First-principles data

At the OFR2 level, HfAuZn4 in P6/mmm (-0.8% uniaxial strain along [0001]) shows an atomic volume of 15.4 Å^3/atom.
At the rVV10 level, Br in C2/m (at 4 GPa) shows an atomic volume of 27.2 Å^3/atom. In the lab, Br (Cmce) at ambient pressure shows a volume of 32.25 Å³/atom (80 K, diffraction).
At the r2SCAN+D3(BJ) level, monoclinic C₆H₈N₂O₄S in P2₁/m, no. 11 shows an atomic volume of 10.0 Å^3/atom.
At the PBEsol level, Sc2SnTeSe4 in P1 shows an atomic volume of 30.4 Å^3/atom.
According to PBEsol, monoclinic SrHOCl in C2/m, no. 12 has an atomic volume of 18.2 Å^3/atom.
At the vdW-DF2 level, Ni2GeO4 in Fd-3m (+3% uniaxial strain along [110]) shows an atomic volume of 11.0 Å^3/atom.
According to MEAM (force field), trigonal Al₃Pt₂ in P3̄m1, no. 164 (-1.2% uniaxial strain along [0001]) has an atomic volume of 16.1 Å^3/atom.
At the PBEsol level, trigonal Ca₂SrAs₂ in P3̄m1, no. 164 shows an atomic volume of 29.6 Å^3/atom.
At the HSE06+D3 level, triclinic C₆H₆BIO₂ in P1̄, no. 2 (at 0.5 GPa) shows an atomic volume of 11.5 Å^3/atom. As measured, C6H6BIO2 (P-1) at ambient pressure has a volume of 12.37 Å³/atom (193 K, diffraction).
At the MACE-MPA-0 (machine-learned potential) level, tetragonal Fe₂CaB₂ in I4/mmm, no. 139 (at 2 GPa) shows an atomic volume of 12.5 Å^3/atom.
At the rVV10 level, triclinic C₆H₈N₃O₅Re in P1̄, no. 2 shows an atomic volume of 10.1 Å^3/atom. Experiment gives C6H8N3O5Re (P-1) a volume of 10.56 Å³/atom (292 K, diffraction).
According to r2SCAN, tetragonal NiMnSrAs₂ in I4̄m2, no. 119 has an atomic volume of 19.8 Å^3/atom.
According to rVV10, triclinic C₈H₆N₂O₂Te₄ in P1̄, no. 2 has an atomic volume of 14.6 Å^3/atom.
At the r2SCAN level, SrAgTeBr in P4/nmm shows an atomic volume of 28.7 Å^3/atom.
At the LDA level, trigonal Sc₄SrPbO₈ in P3̄1m, no. 162 shows an atomic volume of 15.6 Å^3/atom.
At the LDA level, NiAs-type BaO in P63/mmc (-1.6% biaxial strain in the (11-20) plane) shows an atomic volume of 19.2 Å^3/atom.